DFT results

According to hybrid DFT (HSE06), ClF3 (space group P1) has a calculated direct band gap of 4.88 eV.
At the DFT (r2SCAN) level, intermetallic PaAl2 (space group Fd-3m) shows a net magnetic moment μ of 0.0 Bohr magnetons per atom.
According to r2SCAN+rVV10, NbRb2ClF6 (space group Fmm2) has a ρ_calc of 3.05 g cm⁻³, an E_compound − E_competing phases of 31 meV per atom and an energy of cohesion of 4.67 eV per atom.
According to r2SCAN+U, dolomite-type BaTiB2O6 (space group R-3) has a volume of 12 Å^3/atom. When BaTiB2O6 (R-3) is measured, the volume is 11.92 Å³/atom (diffraction).
At the DFT (r2SCAN) level, SrAlGe (strontium aluminum germanide) (space group P63/mmc) shows a volume of 26 Å^3/atom.
At the r2SCAN+rVV10 level, KI2 (potassium iodide) (space group I4/mmm) shows a ΔEf of -1.1 eV per atom.
According to r2SCAN+rVV10, intermetallic VMnNi6 (space group P4/mmm) has an E(lowest collinear) − E(noncollinear) of 0.0 meV per magnetic atom, a noncollinear stabilization energy with the crystal structure held fixed of 0.0 meV per magnetic atom, an energy gain of noncoplanar order over the lowest coplanar or collinear state of 0.0 meV per magnetic atom, an energy gain of the lowest magnetic state found (collinear or noncollinear) over the trial's own order of 0.0 meV per magnetic atom, a net moment per magnetic atom from an unconstrained noncollinear calculation of 5.17 Bohr magnetons and a magnetisation μ₀M with spins free to rotate of 0.69 T.
At the hybrid DFT (HSE06) level, Na2ZrSe3 (sodium zirconium selenide) (space group C2/m) shows a net magnetic moment μ of 0.0 Bohr magnetons per atom.
At the DFT (r2SCAN) level, CsSnBrCl2 (space group P4/mmm) shows an ε_elec from r2SCAN of 5.73.
According to hybrid DFT (HSE06), NaMgAlP2 (sodium magnesium aluminum phosphide) (space group P3m1) has a volume of 21 Å^3/atom.
At the DFT (r2SCAN) level, LiAg2F4 (lithium silver fluoride) (space group I-42m) shows a maximum magnetic moment on an individual atom of 0.32 Bohr magnetons, a μ_0M_s of 0.00 T and an energy gain of the FM state over the most stable alternative spin configuration of -15 meV per magnetic atom.
According to DFT (r2SCAN), HfTiNi2Ir4 (space group I4/mmm) has a net magnetic moment μ of 0.0 Bohr magnetons per atom.
At the DFT (r2SCAN) level, MnGaSi (manganese gallium silicide) (space group P4/nmm) shows a volume of 12 Å^3/atom.
At the r2SCAN+rVV10 level, NaNi2S3 (sodium nickel sulfide) (space group R-3m) shows a ρ_calc of 3.70 g cm⁻³, an E_compound − E_competing phases of 35 meV per atom and an energy of cohesion of 4.03 eV per atom.
At the DFT (PBE) level, Ga2P3O9F3 (space group P1) shows a ρ_calc of 2.31 g cm⁻³, an E_compound − E_competing phases of -18 meV per atom and an energy of cohesion of 5.00 eV per atom.
At the r2SCAN+U level, KFeThO4 (space group P4/nmm) shows a calculated band gap Eg of 2.6 eV.
According to r2SCAN+rVV10, Mg2Pb6Ge11O30 (space group R-3) has a shear modulus μ of 28 GPa and a Young's modulus of elasticity of 71 GPa.
According to DFT (r2SCAN), LiTlAlF6 (lithium thallium aluminum fluoride) (space group P-31c) has a maximum magnetic moment on an individual atom of 0.25 Bohr magnetons, a μ_0M_s of 0.00 T and an energy gain of the FM state over the most stable alternative spin configuration of -23 meV per magnetic atom.
At the r2SCAN+U level, Ni4Mg2GeO8 (space group I4/mmm) shows a net magnetic moment μ of 0.0 Bohr magnetons per atom.
At the G₀W₀@r2SCAN, before the exciton level, NaSr2ScSe4 (sodium strontium scandium selenide) (space group Cmmm) shows a calculated Eg (G0W0, no excitonic correction) of 3.46 eV.
According to hybrid DFT (HSE06), AuGaTe2 (space group I-42m) has a calculated direct band gap of 1.24 eV.
According to r2SCAN+D4, BiBr3 (bismuth bromide) (space group Pnma) has a ΔEf of -0.8 eV per atom. Experiment gives BiBr3 (P21/c) a formation enthalpy of -264 kJ/mol.
At the DFT (r2SCAN) level, Ti3NbHg2C2 (titanium niobium mercury carbide) (space group P3m1) shows a ΔEf of -0.6 eV per atom.
At the r2SCAN+U level, NaLi2FeF6 (sodium lithium iron fluoride) (space group Fm-3m) shows a ρ_calc of 2.60 g cm⁻³.
At the r2SCAN+rVV10 level, TlLuMgS3 (thallium lutetium magnesium sulfide) (space group P21/m) shows a net magnetic moment μ of 0.0 Bohr magnetons per atom.
According to r2SCAN with spin-orbit coupling, Na2Sn3Br8 (sodium tin bromide) (space group C2/m) has a r2SCAN+SOC band gap of 0.50 eV.
At the DFT (r2SCAN) level, KAgF3 (space group Fd-3m) shows a ρ_calc of 3.85 g cm⁻³, an energy of cohesion of 3.18 eV per atom and a N(EF) of 0.326 per eV per atom.
According to DFT (r2SCAN), CuMg2InSe4 (space group Pmn21) has a ΔEf of -1.0 eV per atom.
At the HSE06 with spin-orbit coupling level, TlLuMg3S5 (thallium lutetium magnesium sulfide) (space group Pmm2) shows an offset of the lowest direct bandgap above the fundamental bandgap (HSE06 hybrid functional with spin–orbit interaction) of 0.32 eV and a decrease in the HSE06 bandgap on including SOC of 0.41 eV.
At the DFT (PBE) level, EuMg2Sb2 (europium magnesium antimonide) (space group P-3m1) shows a bulk modulus of 39 GPa.
At the DFT (r2SCAN) level, YMnIn (space group Amm2) shows a volume of 24 Å^3/atom.
According to r2SCAN+rVV10, intermetallic K3AgAu2Bi2 (space group C2/m) has a Young's modulus of elasticity of 31 GPa.